| Compound | Space group | Case | Functional | Remark | Result | lab value |
|---|---|---|---|---|---|---|
| orthorhombic BaSr2Pd2 | Cmc2_1 | - | HSE | - | calculated band gap 0.00 eV | - |
| TiZnBi | - | (001) film, about 14 Å thick ({001} on the underlying tetragonal axes), with Sn for the outermost Bi | HSE03+SOC | - | calculated band gap 0.00 eV | - |
| trigonal CsRbZn2P2 | P-3m1 | (11-20) surface, slab thickness = 8.1 Å | r²SCAN | - | surface energy 0.40 J/m2 | - |
| tetragonal cesium copper tribromide (CsCuBr3) | I4/mmm | (100) surface, slab thickness = 7.3 Å | HSE | - | calculated band gap 1.04 eV | bulk CsCuBr3 (orthorhombic, face-sharing octahedral dimers, C2221): band gap 1.8 eV (powder, 300 K, diffuse reflectance UV-Vis) |
| tetragonal MnGaAl2 | I4/mmm | - | GGA-PBEsol | - | density of states within about 0.2 eV of the Fermi level 0.363 states/eV per atom; mean Fermi velocity 3.829 10⁵ m/s; spin polarisation near the Fermi level 34.99 %; largest spin moment on one atom 1.915 μB | - |
| tetragonal MgGa2Al2 | I4/mmm | (100) surface, slab thickness = 8.2 Å | PET-OMat-S (machine-learned potential) | - | surface energy 0.74 J/m2 | - |
| orthorhombic TaFeIr6 | Pmma | - | GGA-PBEsol | not the ground state | net moment 0.42 μB/atom | - |
| Ta2NbMo2S10 | P1 | Sb substituting for S (site 5 of 10), 1 in 20 | r²SCAN+D3(BJ) | doubtful: a label or description may not fit the structure that was computed | mean distance from the doped site to its 3 nearest neighbours 2.895 Å | - |
| beta-magnesium molybdate | - | - | GGA-PBEsol | doubtful: two programs disagree under PBEsol | extinction coefficient at 193 nm 0.906 | - |
| cubic tantalum (Ta) | Im-3m | Re(Ta) center, 1 in every 32 substituted | r²SCAN+SOC | doubtful: it includes the strain energy of another functional's geometry | substitution energy -1.11 eV | - |
| Y3Au2Al7 | R-3m | - | MACE-MPA-0 (machine-learned potential) | - | bulk modulus 89 GPa | - |
| cubic IrPTe | P2_13 | P(Ir)⁰ center, pure-element reservoirs, 24-atom supercell | AM05 | doubtful: it includes the strain energy of another functional's geometry | defect formation energy 2.79 eV | - |
| Nb2Mo3N5 | P-6m2 | - | HISS | - | density of states within about 0.4 eV of the Fermi level 0.366 states/eV per atom | - |
| Sr2NiF6 | P-3m1 | - | r²SCAN | - | shear modulus (Hill average) 41.81 GPa; Young's modulus (Hill average) 108.9 GPa; elastic constant C11 142.8 GPa; elastic constant C12 55.49 GPa; elastic constant C13 71.38 GPa; elastic constant C33 148.0 GPa | - |
| orthorhombic CeAl | Cmcm | (110) surface, slab thickness = 8.6 Å | GGA-PBEsol | - | net moment 0.45 μB/atom | - |
| cubic Mg3Ga | Pm-3m | (111) surface, slab thickness = 12.5 Å | PET-MAD-S 1.6 (machine-learned potential) | - | surface energy 0.64 J/m2 | - |
| trigonal barium nitride hydride (Ba2NH) | P-3m1 | (11-20) surface, slab thickness = 3.9 Å | GGA-PBEsol | - | ionization energy 1.79 eV | - |
| tetragonal Ru2NiCuAl4 | I4mm | (100) surface, slab thickness = 10.0 Å | HSE12s | - | work function 4.92 eV | - |
| orthorhombic Ba2SeTe | Pmmn | - | r²SCAN | - | calculated band gap 2.05 eV | - |
| orthorhombic FePd3Cu | Cmcm | (100) surface, slab thickness = 7.8 Å | r²SCAN | doubtful | density of states within about 0.2 eV of the Fermi level 0.556 states/eV per atom; spin polarisation near the Fermi level -43.25 % | - |
| rhombohedral Zr4InTe8 | R-3m | Te(i)⁰ center, supercell size: 26 atoms | r²SCAN | - | density of states within about 0.4 eV of the Fermi level 0.388 states/eV per atom | - |
| Ti3Pt2NiGe3 | Imm2 | Al substituting for Ge (next to 2 Ni, 2 Pt and 6 Ti), 1 in 12 | MACE-MPA-0 (machine-learned potential) | - | substitution energy 0.14 eV | - |
| orthorhombic Sc2Se2Te | Immm | (100) surface, slab thickness = 3.9 Å | HSEsol | - | electron affinity 3.94 eV | - |
| Cs2MoO2S2 | C2/c | - | GGA-PBEsol | - | volume 28.1 Å³/atom | - |